| Formula | Symmetry | System | Functional | Calculated electronic band gap [eV] | measured |
|---|---|---|---|---|---|
| Cd₂S₃Zn | P3̄m1 | - | HSE06 | 1.0 | - |
| Ca₂CuHgP₂ | P6̄m2 | - | PBEsol | 0.0 | - |
| FrNbS₄Tl₂ | I4̄2m | - | HSE06 | 3.4 | - |
| AuCMo₂ | R3̄m | - | HSE06 | 0.0 | - |
| O₇Sc₂SiSn | Cm | cell parameters taken from Sc₂SnGeO₇ | HSE06 | 5.6 | - |
| Sn3Si5 | R3m | at 2 GPa | HSEsol | 0.7 | - |
| C₄V₃W | Pmm2 | - | r²SCAN | 0.0 | - |
| Al₃Ca₃CuSi₂ | P6̄2m | - | HSE06 | 0.0 | - |
| Ba₆S₈Zr | Fm3̄m | - | PBEsol | 2.1 | - |
| OsSSb | P2₁/c | - | DD-r2SCANH | 1.7 | band gap = 1.2 eV (thermal gap, from data above 700 K, resistivity vs temperature) |
| STeZn₂ | P3m1 | (112̄0)-plane biaxial strain: +2.4%, cell clamped out of plane | r²SCAN | 0.5 | unstrained ZnS0.5Te0.5 (alloy): band gap = 2.36 eV |
| SSe₃Zn₄ | Cm | - | GLLB-SC | 2.5 | - |
| Ga₂NP | R3m | +2% [11̄00] uniaxial strain | HISS | 0.0 | - |
| BeCd₂PbS₄ | I4̄2m | - | PBEsol | 0.9 | - |
| epsilon-Fe | - | [0001], [11̄00] shear strain component = +0.75% | PBEsol | 0.0 | unstrained Fe (Im-3m): band gap = 0 eV (a metal, no gap) |
| Hf₄S₅Se₃ | Pm | - | HSE06 | 1.5 | - |
| Al₄C₂SSe | I4̄ | [100], [001] shear strain component = +3.6% | evGW0@r2SCAN | 2.5 | - |
| In2Si2O7 | Fd-3m | - | r2SCAN0+SOC | 5.1 | - |
| Pb₆S₃SeTe₂ | C2/m | - | AK13 | 1.5 | - |
| layered hexagonal MgMoN₂ | - | at a pressure of 6 GPa | HSE06 | 1.3 | - |
| InP | - | (110)-plane biaxial strain: -2.25%, cell clamped out of plane | HSE06 | 1.6 | unstrained InP (cubic (-43m), F-43m): band gap = 1.35 eV |
| CNNbTi | P3̄m1 | cell parameters taken from TiMoCN | HSE12 | 0.0 | - |
| Sr2BN2H | R-3m | on the lattice of Ba2BN2H | PBEsol | 2.3 | - |
| zinc-blende BeSe | F4̄3m | (001)-plane biaxial strain: +1%, cell clamped out of plane | WC | 3.8 | unstrained BeSe (F-43m): band gap = 4.2 eV |
| Au₂InZr₃ | P4/mmm | - | HSE03+SOC | 0.0 | - |
| LiMgO₄V | Cmcm | at a pressure of 10 GPa | HSE06 | 5.1 | LiMgO4V (Cmcm) at ambient pressure: band gap = 3.43 eV (powder, UV-Vis diffuse reflectance) |
| Ba2CuAu | R3m | - | r²SCAN | 0.0 | - |
| Mo₃P | Pm3̄n | - | optB88-vdW | 0.0 | Mo3P (I-42m): band gap = 0 eV (a metal, no gap) |
| As₂Ga₅PSb₂ | Imm2 | - | HSE12s | 0.9 | - |
| LaMg₃Y₂ | P4/mmm | - | HSE06 | 0.0 | - |
| CdLiNaO₂ | C2/m | (001) in-plane biaxial strain of +2.25% | GW (G0W0@r2SCAN) | 2.6 | - |
| GeTaY | P4/nmm | cell parameters taken from YZrGe | HSE06 | 0.0 | - |